Crystal & Symmetry & System & Method & Remark & Calculated bandgap [eV] & lab value \\
\hline
perovskite CaCsF$_{3}$ & - & - & HSE06@PBE & - & 9.01 & - \\
HfPtS$_{4}$ & P2/m & +1.5% biaxial strain parallel to (100), zero out-of-plane strain & HSE03 & - & 1.16 & - \\
GeSiO4 & Fmmm & at 8 GPa & r2SCAN & - & 5.30 & - \\
AgH$_{2}$KO$_{2}$ & Pm & - & revPBE & - & 1.17 & - \\
BiS$_{3}$Sb & C2 & (100) in-plane biaxial strain of +1.2% & HSE06 & - & 1.95 & - \\
N$_{2}$OSiZr & Cc & - & PBE & doubtful & 3.34 & - \\
NiRu & P4/mmm & shear strain of +4.5% between the [001] and [100] directions & LDA & - & 0.00 & - \\
cubic perovskite O$_{3}$SrTi & - & (001) in-plane biaxial strain of +3% & GW (G0W0@LDA) & - & 3.16 & unstrained O3SrTi (perovskite, Pm-3m): band gap 3.3 eV \\
rhombohedral BiFeO$_{3}$ & R3c & at 8 GPa & HSE06 & - & 3.26 & - \\
CHf & P6$_{3}$mc & (0001) in-plane biaxial strain of -0.5% & WC & - & 0.70 & - \\
C$_{2}$Hf$_{3}$N$_{2}$Zr & Pm & +0.5% uniaxial strain parallel to [001] & vdW-DF-cx & - & 0.00 & - \\
WMoO6 & P4/mmm & P4/mmm order with 33% unlike pairs & PW91 & - & 0.00 & - \\
HfPtS$_{2}$Se$_{2}$ & Pm & shear strain of +3% between the [010] and [100] directions & LDA & - & 0.29 & - \\
B$_{7}$N$_{8}$Sc & Amm2 & - & rev-vdW-DF2 & - & 1.69 & - \\
GeSi & Pmna & shear strain of +4.5% between the [100] and [010] directions & GW (G0W0@PBE) & - & 0.60 & Si0.5Ge0.5 (alloy, amorphous): optical gap 1.45 eV (film, hydrogenated a-Si,Ge:H, about 50 at.% Ge, glow discharge, Tauc plot) \\
AlAs$_{2}$In$_{2}$Sb & P3m1 & - & PBEsol & - & 0.00 & - \\
Ag$_{3}$In$_{3}$SbSn & Pm & (010) in-plane biaxial strain of -1.2% & PBE & - & 0.00 & - \\
AuMg$_{3}$ & P6$_{3}$/mmc & - & r²SCAN+D4 & - & 0.00 & - \\
aragonite CaCO3 & Pnma & - & HSE06@PBE & - & 6.27 & - \\
TiMoN2 & P-6m2 & -3% biaxial strain in the (10-10) plane & r2SCAN & - & 0.00 & - \\
In2GaAlS6 & P-6m2 & - & vdW-DF-C09 & doubtful: the gap is so narrow that the bands may be crossed or inverted & 0.08 & - \\
CaCl$_{4}$Zn & - & freestanding sheet, +3% in-plane biaxial strain & HSE06@PBE & - & 5.25 & - \\
Al$_{2}$AsGaSb$_{2}$ & Imm2 & (001) in-plane biaxial strain of +0.5% & HSE06@PBE & - & 1.14 & - \\
Mg2Si & Fm-3m & - & HSE06 & - & 0.59 & band gap 0.77 eV (antifluorite, 0 K) \\